Simulation summary

| crystal | symmetry | case | method | remark | result | experimental value |
|---|---|---|---|---|---|---|
| Mo2TeS3 | Cm | sheet, 2 layers | vdW-DF | doubtful | electron affinity 3.6 eV | - |
| Sc2AlN3 (scandium aluminum nitride) | Immm | (001) surface plane, 9.2 Å slab | DFT (LDA) | doubtful: it includes the strain energy of another functional's geometry | surface energy per unit area 2.9 J m-2 | - |
| ordered In0.5Ga0.25Al0.25Sb | Pmm2 | - | DFT-PBEsol | - | lattice constant a 4.484 Å; lattice parameter b 8.955 Å; lattice constant c 6.308 Å; mass per unit volume 5.332 g/cc; ⟨dNN⟩ 2.707 Å; average distance between Sb and its 4 nearest neighbours 2.741 Å | - |
| iron | Fm-3m | - | rev-vdW-DF2 | doubtful | computed electronic band gap 0.0 eV | Fe (Im-3m): band gap 0 eV (a metal, no gap) |
| PtNi3Al4 | P4/mmm | - | DFT-r2SCAN | - | lattice constant a 2.881 Å; lattice constant c 11.94 Å | - |
| ReCoSi2 (rhenium cobalt silicide) | P21 | (001) surface plane, 9.3 Å slab | DFT-PBEsol | - | ⟨dNN⟩ 2.341 Å; film thickness t from the outermost nuclear positions 7.785 Å; smallest interatomic separation 2.245 Å | - |
| stishovite (SiO2) | P42/mnm | neutral O interstitial, 24-atom cell, O-rich | DFT-PBE | doubtful: it includes the strain energy of another functional's geometry | formation enthalpy 5.9 eV | - |
| Ag-Cu-Sn compound AgCuSn | I4/mmm | - | DFT-r2SCAN | - | D(E) averaged from about 0.4 eV below to about 0.4 eV above EF 0.316 states/eV per atom | - |
| Ga2S2Te | I41md | substitutional Hg impurity at the Ga site (Hg_{Ga}), on 1 of 12 sublattice sites | vdW-DF-C09 | doubtful: it includes the strain energy of another functional's geometry | substitution energy E_sub 1.8 eV | - |
| δ-molybdenum mononitride | P63mc | neutral O interstitial (O_{i}), in the nitrogen-rich limit, using a cell of 32 atoms | DFT-PBEsol | - | formation enthalpy 4.4 eV | - |
| luzonite-type In0.25Ga0.75As | - | neutral missing In atom (v_{In}), 32-atom supercell | DFT (LDA) | doubtful: the moment doesn't fit the electron count, so bands are partly filled on this k-mesh | M_tot per cell 1.888 μ_B; maximum spin magnetic moment on a single atom 0.294 μ_B | - |
| PdPtS2 (palladium platinum sulfide) | P2/m | (100) surface plane, 21.4 Å slab | HSEsol | doubtful: the step to a band edge, which was taken from another method's bands, may not hold here | electron affinity 5.2 eV | - |